* monoclinic NbO$_4$V (space group C2/c), (110) surface, 8.8 Å thick: HSE12 largest atomic spin magnetic moment 1.633 Bohr magnetons
* monoclinic Ba$_5$Sb$_4$ (space group P2$_1$/c), S incorporated on the Sb sublattice (7-fold site), 1 in every 16 substituted: r2SCAN+rVV10 (remark: doubtful: differences from other cells or methods may come from unequal k-meshes, smearings or other settings) largest atomic spin magnetic moment 0.196 Bohr magnetons
* AmCl3 (space group P63/m): HSE largest atomic spin magnetic moment 5.777 Bohr magnetons
* rhombohedral ordered In$_{0.25}$Ga$_{0.25}$Al$_{0.5}$P (space group R3m), neutral Al vacancy (site 2 of 2), 32 atoms/cell: LDA largest atomic spin magnetic moment 0.435 Bohr magnetons
* α-PbCl2-type manganous fluoride: rMS-RPBEl (remark: not the ground state) largest atomic spin magnetic moment 4.648 Bohr magnetons; vs experiment: MnF2 (rutile, P42/mnm): ordered moment = 5 μB (for Mn)
* rhombohedral CdCl$_6$Na$_2$Sn (space group R3), neutral Sn-on-Na antisite (site 2 of 2), 30 atoms/cell: LDA (remark: doubtful: the cell may not be fully relaxed) largest atomic spin magnetic moment 0.000 Bohr magnetons
* orthorhombic CuMnRbSTe (space group C222$_1$): HSEsol (remark: not the ground state) largest atomic spin magnetic moment 4.421 Bohr magnetons
* trigonal CoPd (space group P3m1), Li incorporated on the Pd sublattice (site 3 of 6), Li doping level: 16.7%: HSE largest atomic spin magnetic moment 2.370 Bohr magnetons
* tetragonal BaLa$_2$MnS$_5$ (space group I4/mcm): optB88-vdW (remark: not the ground state) largest atomic spin magnetic moment 3.914 Bohr magnetons; vs experiment: ordered moment = 4.21 μB (for Mn, 7 K, powder neutron diffraction)
* orthorhombic Cs$_2$Mn$_3$Te$_4$ (space group Ibam): MS-PBEl (remark: not the ground state) largest atomic spin magnetic moment 4.435 Bohr magnetons
* monoclinic F$_4$MgO$_4$V$_3$ (space group Pm): r²SCAN largest atomic spin magnetic moment 1.781 Bohr magnetons
* Mo2V2S5Se3 (space group Pm), Sb substituting for V (next to 1 S and 5 Se), 1 in 4: HSE06+D3(BJ) largest atomic spin magnetic moment 1.259 Bohr magnetons
* Ba3Er2O5Cl2 (space group I4/mmm): MGGAC largest atomic spin magnetic moment 2.963 Bohr magnetons
* CeNaCs2Cl6 (space group Fm-3m): r²SCAN largest atomic spin magnetic moment 0.989 Bohr magnetons
* orthorhombic ordered CoTeCl$_{0.5}$Br$_{0.5}$ (space group Pmm2): HSE largest atomic spin magnetic moment 0.666 Bohr magnetons
* tetragonal Ba$_3$O$_7$Rh$_2$ (space group I4/mmm): HSEsol largest atomic spin magnetic moment 0.598 Bohr magnetons